Simulation summary

Task: estimate the r2SCAN result for Hf2C in P-3m1 (remark: doubtful).
Answer: average nearest-neighbor distance 2.270 angstrom

Task: estimate the PBEsol result for MnCuCo4Sn2 intermetallic in P4/mmm ((1,1) superlattice).
Answer: theoretical density 9.697 g/cm³, average nearest-neighbor distance 2.561 angstrom, unit-cell edge length a 3.867 angstrom, Mn–neighbour distance averaged over the 14 closest atoms 2.723 angstrom and Cu–neighbour distance averaged over the 14 closest atoms 2.745 angstrom

Task: estimate the LDA result for Zn3Cd3S2Te4 in Pm (remark: doubtful: it includes the strain energy of another functional's geometry).
Answer: ΔH_f -0.42 eV/atom

Task: estimate the HSE06 result for Mg4Y6AlZn intermetallic in P2/m ((1,1) superlattice) (remark: doubtful: it includes the strain energy of another functional's geometry).
Answer: ΔH_f -0.25 eV/atom

Q: What does PBEsol+D3(BJ) give for a nanosheet of Ga2TeSe (2L, θ = 0°, Se-over-hollow registry)?
A: The bilayer binding energy is 0.479 J m⁻².

Task: estimate the r2SCAN result for HfZrB in P2/m (1 + 1 superlattice) (remark: doubtful: the result may have an error that comes from the set-up or the analysis).
Answer: Zr–neighbour distance averaged over the 6 closest atoms 2.836 angstrom and Hf–neighbour distance averaged over the 6 closest atoms 2.815 angstrom

Task: estimate the PET-OMat-S (machine-learned potential) result for CoRhPt4 intermetallic in Cmme ((2,2) superlattice).
Answer: Hill-averaged shear modulus G_H 85.56 GPa, Young's modulus (Voigt–Reuss–Hill average) 226.4 GPa, ν (Hill average) 0.323, polycrystalline P-wave velocity 4.291 km/s, v_t (polycrystal) 2.194 km/s and Debye temperature from elastic constants 298.9 K

Q: What does r2SCAN give for Ba2Ir3Pt intermetallic in R-3m?
A: The Debye temperature from elastic constants is 217.6 K.

Q: What does PBEsol give for Cu2NiCoLa2Si4 in P4mm ((1,1) superlattice)?
A: The ΔH_f is -0.71 eV/atom.

Q: What does HSE06 give for MgCaGeSiN4 in P1 ((2,2) superlattice)?
A: The theoretical density is 3.869 g/cm³, the average nearest-neighbor distance is 1.877 angstrom, the unit-cell edge length a is 5.149 angstrom, the b is 5.165 angstrom, the c-axis lattice parameter is 7.148 angstrom and the Ca–neighbour distance averaged over the 4 closest atoms is 2.342 angstrom.

Q: What does PBEsol give for Sr2OTe in P4/nmm (remark: doubtful: two programs disagree under PBEsol)?
A: The ΔH_f is -2.29 eV/atom.

Task: estimate the HSE06 result for In2Al2CuNiCo2 in Pmm2 ((1,1) superlattice) (remark: doubtful).
Answer: ΔH_f -0.19 eV/atom

Task: estimate the SCAN result for B2 AlPt in Pm-3m.
Answer: theoretical bandgap energy 0.00 eV
Experiment gives AlPt (P213) a band gap of 0 eV (a metal, no gap).

Q: What does PET-OMat-S (machine-learned potential) give for Al2S2Te in I4_1md?
A: The bulk modulus B_0 is 25 GPa.

Task: estimate the AM05 result for Cu2RbCsSSe in Amm2 ((1,1) superlattice) (remark: doubtful: it includes the strain energy of another functional's geometry).
Answer: ΔH_f -0.69 eV/atom

Q: What does PET-OMat-S (machine-learned potential) give for HfTiCo2B6 (hafnium titanium cobalt boride) in Amm2 ((1,1) superlattice)?
A: The ΔH_f is -0.69 eV/atom.

Task: estimate the PET-OMat-S (machine-learned potential) result for Zn2PN3 in Cmc21.
Answer: ΔH_f -0.43 eV/atom

Task: estimate the PBEsol result for Sc2C3N6 in C2/m.
Answer: ΔH_f -0.75 eV/atom

Task: estimate the PBEsol result for L12 Pt3Fe (remark: not the ground state).
Answer: ΔH_f -0.18 eV/atom
Measurements on it find a formation enthalpy of -82.78 kJ/mol (high-temperature direct synthesis calorimetry).

Q: What does PBEsol give for Ba2Co3Rh3Pb4 intermetallic in P6/mmm ((2,2) superlattice)?
A: The total magnetic moment per atom is 0.11 μB/atom.

Q: What does r2SCAN+D3(BJ) give for a sheet of TaNbCSe2 (two layers, turned 180°, Se over C)?
A: The unit-cell edge length a is 3.321 angstrom, the average nearest-neighbor distance is 2.386 angstrom, the thickness d from the bottommost to the topmost atom is 14.87 angstrom and the vertical separation of the two layer centers is 9.000 angstrom.

Q: What does PBEsol give for GaAlNi2Pd2Pt2 in Pmmm ((2,2) superlattice)?
A: The theoretical bandgap energy is 0.00 eV.

Task: estimate the LDA result for CsK2Au3As2 (cesium potassium gold arsenide) in R-3m.
Answer: theoretical bandgap energy 1.18 eV

Q: What does PET-MAD-S 1.6 (machine-learned potential) give for SrMg2Au intermetallic in Cmcm?
A: The bulk modulus B_0 is 38 GPa.